Task: estimate the PBE+U result for MgFe2Cr3O8 (R-3m).
Answer: magnetic moment per atom 0.00 μB per atom

Q: What does GLLB-SC give for zinc-blende ZnS (F-43m)?
A: The calculated bandgap Eg from the GLLB-SC potential is 3.64 eV.
As measured, it has a band gap of 3.7 eV (sphalerite, 0 K).

Q: What does PBE give for Ba2TiO4 (P21/m)?
A: The calculated density is 4.73 g/cc, the energy relative to competing phases is 62 meV per atom and the cohesion energy is 6.05 eV atom⁻¹.
Experiment gives Ba2TiO4 (P21/c) a density of 5.3 g/cm³ (pycnometric).

Q: What does PBE give for Cs2CuNbSe4 (Fddd)?
A: The cell volume per atom is 35.6 Å3/atom.
In the lab, Cs2CuNbSe4 (Fddd) shows a volume of 33.39 Å³/atom (293 K, diffraction).

Q: What does r2SCAN give for LaPdCu (P63/mmc)?
A: The calculated density is 7.92 g/cc, the cohesion energy is 4.54 eV atom⁻¹ and the electronic density of states at the Fermi level N(EF) is 0.617 per eV per atom.

Task: estimate the r2SCAN+D4 result for SCl4 (C2/m).
Answer: cell volume per atom 28.7 Å3/atom

Task: estimate the r2SCAN+rVV10 result for 9R-BaMnO3 (R-3m).
Answer: magnetic moment per atom 0.00 μB per atom

Q: What does a fit to the RPA's screening (on r2SCAN's bands) give for LiAlH4 (P3121)?
A: The range-separation parameter μ is 1.10 Å⁻¹.

Task: estimate the r2SCAN+U+rVV10 result for WRe3N4Cl8 (C2) (remark: the magnetic order is undecided).
Answer: maximum local magnetic moment 0.40 μB, μ0M 0.04 T and energy of the lowest non-ferromagnetic order relative to the ferromagnetic state 0.0 meV per magnetic atom

Task: estimate the PBE result for Be3MnN4 (Pmn21).
Answer: cell volume per atom 8.3 Å3/atom

Q: What does r2SCAN linear response, Monte Carlo give for CsCoO2 (I-42d)?
A: The linear-response Néel temperature TN is 539 K.
In the lab, CsCoO2 (Cmce) shows a Néel temperature of 423.7 K (by muon-spin relaxation).

Q: What does r2SCAN give for RhIrPt (P3m1)?
A: The magnetic moment per atom is 0.16 μB per atom.

Task: estimate the r2SCAN result for beta-MoGe2 (I4/mmm).
Answer: magnetic moment per atom 0.00 μB per atom

Task: estimate the r2SCAN result for Na3Nb5O10 (C2).
Answer: cell volume per atom 12.4 Å3/atom

Task: estimate the r2SCAN+rVV10 result for CsInGe2Te6 (P1).
Answer: formation energy from the elements -0.41 eV atom⁻¹

Task: estimate the r2SCAN+U result for KNiF4 (Cmcm).
Answer: calculated density 3.62 g/cc and energy relative to competing phases 85 meV per atom

Q: What does r2SCAN give for CaPt2Cd (I4/mmm)?
A: The shear modulus is 45 GPa and the modulus of elasticity is 118 GPa.

Q: What does r2SCAN+rVV10 give for CsRbMg2Bi2 (P4mm)?
A: The shear modulus is 11 GPa and the modulus of elasticity is 28 GPa.

Q: What does r2SCANh give for CsRu2Se3 (Cmcm)?
A: The cell volume per atom is 27.9 Å3/atom.

Task: estimate the HSE06 result for AlBAs2 (I-42d).
Answer: calculated minimum direct band gap 1.43 eV, calculated density 4.37 g/cc and energy relative to competing phases 150 meV per atom

Task: estimate the r2SCAN result for CuMnO3 (Im-3).
Answer: calculated density 6.09 g/cc, energy relative to competing phases 95 meV per atom, cohesion energy 4.54 eV atom⁻¹ and electronic density of states at the Fermi level N(EF) 0.61 per eV per atom

Q: What does r2SCAN give for Zn3Ir4Te9 (R3)?
A: The formation energy from the elements is -0.22 eV atom⁻¹.

Q: What does r2SCAN+rVV10 give for Rb2TeSe2 (Cmc21)?
A: The calculated density is 4.40 g/cc, the energy relative to competing phases is -57 meV per atom and the cohesion energy is 2.91 eV atom⁻¹.

Q: What does r2SCAN+U give for R-MnO2?
A: The maximal altermagnetic spin-splitting energy is 0.23 eV, the average altermagnetic spin splitting is 0.028 eV and the energy gain of the most stable altermagnetic configuration over the lowest non-altermagnetic one is 7.0 meV per magnetic atom.

Task: estimate the r2SCAN result for Na3As-type Li3P.
Answer: formation energy from the elements -0.80 eV atom⁻¹

Task: estimate the r2SCAN result for SrCa2Ti3N6 (C2/m).
Answer: formation energy from the elements -1.50 eV atom⁻¹

Q: What does the learned potential PET-OMATPES, at its own relaxed structure and not DFT's give for UO4H2 (Cm)?
A: The mean atomic volume of the MLFF-optimized structure is 10.09 Å3/atom, the ML-potential energy of formation for structures optimised with the same potential is -2.224 eV atom⁻¹ and the ΔE_MLIP vs. competing phases (all phases MLIP-relaxed) is 84 meV per atom.
In experiments on UO4H2 (Pbca), the volume is 12.59 Å³/atom (diffraction). In experiments on UO4H2 (phase not stated), the formation enthalpy is -375.4 kcal/mol (298 K).

Q: What does r2SCAN give for Mg3Mn3V2S8 (P-3m1)?
A: The calculated bandgap is 1.46 eV.

Task: estimate the PBE result for Cs3Bi2Br9 (P-3m1).
Answer: magnetic moment per atom 0.00 μB per atom

Q: What does r2SCAN give for LaTiOsO6 (F-43m)?
A: The cell volume per atom is 12.7 Å3/atom.

Q: What does PBEsol give for AgIO3 (Pna21)?
A: The magnetic moment per atom is 0.00 μB per atom.

Task: estimate the PBE result for ScTi2B2N2 (R-3m).
Answer: bulk modulus B 243 GPa